Within HSE06@PBE, an isolated sheet of MoWSTe<sub>3</sub> (space group Pmc2<sub>1</sub>) (2 monolayers) (remark: doubtful) is found to have an ionization energy of 4.4 eV. The (010) facet of Zn<sub>2</sub>MgO<sub>3</sub> (space group Imm2) (14.5 Å thick film) was studied in GGA-PBE, where its ionization energy equals 6.2 eV. In experiments on the (110) surface of ZnTe (F-43m), the ionisation energy is 5.75 eV ((110) face). The (110) facet of ZnTe (space group F-43m) (19.7 Å thick film) was studied in GGA-PBE, where its ionization energy equals 5.2 eV. Within GGA-PBEsol, the (100) facet of ordered CdS<sub>0.8</sub>Se<sub>0.2</sub> (space group Imm2) (8.3 Å thick film) is found to have an ionization energy of 5.9 eV. Within GGA-PBEsol, the (11-20) surface of MgRuN2 (space group R3m) (8.2 Å film) is found to have an ionization energy of 3.7 eV. Within rev-vdW-DF2, a sheet of HfSn2S5Se (space group Cm) (1 layer) (remark: doubtful) is found to have an ionization energy of 6.5 eV. Within HSE06@PBE, the (001) facet of ordered Ge<sub>0.5</sub>Si<sub>0.5</sub>O<sub>2</sub> (space group P2<sub>1</sub>/c) (4.7 Å thick film) is found to have an ionization energy of 9.6 eV. The (010) facet of B<sub>2</sub>NAs (space group C2/m) (5.3 Å thick film) was studied in r²SCAN, where its ionization energy equals 5.5 eV. Within DFT-LDA, the (11-20) facet of GaIn<sub>2</sub>P<sub>3</sub> (space group P3m1) (8.1 Å thick film) is found to have an ionization energy of 5.5 eV. Within DFT-LDA, an isolated sheet of HfSe<sub>2</sub> (space group P6<sub>3</sub>/mmc) (3 monolayers) is found to have an ionization energy of 6.1 eV. Within DFT-LDA, an isolated sheet of Ga<sub>2</sub>InSe<sub>3</sub> (space group Cm) (1 monolayer) (remark: doubtful) is found to have an ionization energy of 6.0 eV. The (100) facet of ZrO<sub>2</sub> (space group Pca2<sub>1</sub>) (8.0 Å thick film) was studied in HSE06@PBE (remark: doubtful: the cells may differ in a second way, such as a distortion that only some of them made, so their differences needn't come from the stated change), where its ionization energy equals 8.4 eV. Within DFT-LDA, an isolated sheet of Ni<sub>2</sub>CdBr<sub>6</sub> (space group C2/m) (1 monolayer) is found to have an ionization energy of 6.2 eV. The (110) surface of AlB2P3 (space group Cmc21) (15.5 Å film) was studied in PBE0@PBE, where its ionization energy equals 5.7 eV. The (100) facet of ordered Sn<sub>0.5</sub>Si<sub>0.5</sub>O<sub>2</sub> (space group P-42<sub>1</sub>m) (9.1 Å thick film) was studied in PBE+D3, where its ionization energy equals 7.5 eV. Within GGA-PBE, the (11-20) facet of Cd<sub>2</sub>PI (space group P3m1) (8.7 Å thick film) is found to have an ionization energy of 5.2 eV.